Calculated properties

When tetragonal Mn$_2$AlSi [I4mm, No. 107] is calculated with r2SCAN+rVV10 (remark: doubtful: it includes the strain energy of another functional's geometry), the formation energy from the elements is -0.06 eV per atom.
We ran r2SCAN+rVV10 on MnAu2Ga [Fm-3m] and found that its volume per atom is 16.2 Å3/atom.
When monoclinic RbAlS$_2$ [C2/c, No. 15] is calculated with r²SCAN, the static dielectric constant ε$_0$ is 7.4.
When tetragonal Sr$_2$IrH$_5$ [I4mm, No. 107] is calculated with HSE12s, the volume per atom is 13.8 Å3/atom.
We ran PBEsol on cubic ordered Mg$_{0.75}$Cd$_{0.25}$Te [P-43m, No. 215] (uniaxial strain ∥ [111]: -1.5%) and found that its volume per atom is 33.4 Å3/atom.
When monoclinic AgAuBr$_4$ [C2/c, No. 15] is calculated with HSE06+D3(BJ), the formation energy from the elements is -0.43 eV per atom.
We ran RPA@r2SCAN on tetragonal BaMgO$_2$ [P4/mmm, No. 123] (remark: doubtful: the cell and its end members may not have kept one structure) and found that its alloy formation enthalpy from the Fm-3m parent compounds MgO and BaO is 672.5 meV atom⁻¹.
We ran vdW-DF2 on rhombohedral ordered MgSn$_{0.5}$Si$_{0.5}$O$_3$ [R3, No. 146] and found that its volume per atom is 10.6 Å3/atom.
We ran GFN1-xTB (tight binding) on trigonal Ga$_6$As$_5$Sb [P3m1, No. 156] (remark: without LO-TO splitting) and found that its highest phonon wavenumber at q = 0 (without LO–TO splitting) is 246 cm⁻¹.
When NaCdClBr2 [P21/m] is calculated with PBEsol (remark: without LO-TO splitting), the highest phonon wavenumber at q = 0 (without LO–TO splitting) is 236 cm⁻¹.
When rhombohedral ordered Hg$_{0.25}$Zn$_{0.75}$S$_{0.5}$Te$_{0.5}$ [R3m, No. 160] is calculated with PBEsol (remark: without LO-TO splitting), the highest phonon wavenumber at q = 0 (without LO–TO splitting) is 320 cm⁻¹.
When tetragonal molybdenum monoboride [I4$_1$/amd, No. 141] (+0.75% shear deformation between [110] and [001]) is calculated with PBEsol, the density of electronic states g(E) within roughly 0.2 eV on either side of the Fermi level is 0.333 states/eV per atom, the E$_{strained}$ − E$_{unstrained}$ is 0.406 meV atom⁻¹ and the shearing stress is 1.705 GPa.
We ran HSE06 on cubic ZrMnCoGe [F-43m, No. 216] (biaxially strained by -3% in the (001) plane) and found that its calculated bandgap is 1.04 eV.
We ran PBEsol on rhombohedral ordered Na$_{0.5}$K$_{0.5}$F [R-3m, No. 166] and found that its static dielectric constant ε$_0$ is 6.0.
In the lab, unstrained KSbS2 (C2/c) shows a band gap of 1.67 eV (polycrystal, 300 K, database entry flagged as not calculated). When monoclinic KSbS$_2$ [C2/c, No. 15] (uniaxial strain ∥ [010]: +1.5%, transverse dimensions constant) is calculated with HSE06, the calculated bandgap is 2.32 eV.
We ran optB86b-vdW on LuScHf2Ge8 [Cm] and found that its density of electronic states g(E) within roughly 0.4 eV on either side of the Fermi level is 0.309 states/eV per atom.
When rhombohedral SrCu$_2$Zn [R-3m, No. 166] is calculated with r²SCAN, the volume per atom is 20.6 Å3/atom.
When orthorhombic ordered Ba$_{0.25}$Sr$_{0.5}$Ca$_{0.25}$S [Cmmm, No. 65] is calculated with vdW-DF2, the calculated bandgap is 2.38 eV.
When orthorhombic SnPb$_3$Se$_2$Te$_2$ [Fmm2, No. 42] is calculated with r²SCAN, the calculated smallest direct gap is 0.284 eV.
We ran SG4 on NiPtRuSi3 [R3m] and found that its density of electronic states g(E) within roughly 0.2 eV on either side of the Fermi level is 0.646 states/eV per atom.
When trigonal SiGe$_4$C [P3m1, No. 156] (uniaxial strain ∥ [1-100]: +2.25%) is calculated with PET-MAD-S 1.6 (machine-learned potential), the E$_{strained}$ − E$_{unstrained}$ is 3.512 meV atom⁻¹ and the uniaxial stress σ (positive in tension) is 2.705 GPa.
We ran HSE06 on orthorhombic Ti$_3$ZnAl$_2$ [Cmmm, No. 65] and found that its density of electronic states g(E) within roughly 0.2 eV on either side of the Fermi level is 0.624 states/eV per atom, its G$_H$ is 60.07 GPa, its Hill-averaged Young's modulus is 154.1 GPa, its Voigt-Reuss-Hill Poisson ratio ν$_{VRH}$ is 0.283, its longitudinal wave velocity of the polycrystalline aggregate is 6.569 km s⁻¹ and its polycrystalline transverse sound velocity is 3.614 km s⁻¹.
We ran HSE06 on V2WMo [Fm-3m] (on the lattice of Ta2WMo) and found that its lowest zone-centre optic mode frequency (negative when imaginary) is 135.6 cm⁻¹.
When monoclinic ordered Al$_{0.6}$Ga$_{0.4}$Sb$_{0.4}$As$_{0.6}$ [Cm, No. 8] is calculated with BLYP (remark: doubtful: it includes the strain energy of another functional's geometry), the alloy formation enthalpy from the Cm parent compounds Al$_5$Sb$_2$As$_3$ and Ga$_5$Sb$_2$As$_3$ is -10.45 meV atom⁻¹.
We ran LDA on rhombohedral Sr$_2$AuO$_2$Br [R-3m, No. 166] and found that its calculated bandgap is 2.51 eV.
We ran HSE06 on BaPbSn2F8 [Imm2] and found that its formation energy from the elements is -2.71 eV per atom.
We ran rVV10 on LuFBr2 [Immm] and found that its ω$_{max}$(Γ) of the simulation cell is 508.9 cm⁻¹.
When Ga2AlPSb2 [P3m1] (+1% biaxial strain in the (10-10) plane) is calculated with HSE06, the density of electronic states g(E) within roughly 0.2 eV on either side of the Fermi level is 0.015 states/eV per atom, the E$_{strained}$ − E$_{unstrained}$ is 2.109 meV atom⁻¹ and the mean in-plane stress σ$_∥$ (positive = tensile) is 1.270 GPa.
When FrRbAg2Te2 [P-3m1] (+2.25% shear strain between [11-20] and [1-100]) is calculated with r2SCAN+SOC, the E$_{strained}$ − E$_{unstrained}$ is 0.994 meV atom⁻¹ and the shearing stress is 0.384 GPa.
We ran HSE06 on trigonal Hf$_2$Rh [P-3m1, No. 164] and found that its lowest zone-centre optic mode frequency (negative when imaginary) is 92.05 cm⁻¹.
We ran MACE-MPA-0 (machine-learned potential) on tetragonal Sr$_4$ZnAu [P4/mmm, No. 123] and found that its second-order elastic constant C$_{44}$ is 2.55 GPa and its Voigt-Reuss-Hill Poisson ratio ν$_{VRH}$ is 0.350.
We ran PBEsol on LaVO4 [P4/nbm] (at 3 GPa) and found that its calculated smallest direct gap is 2.562 eV.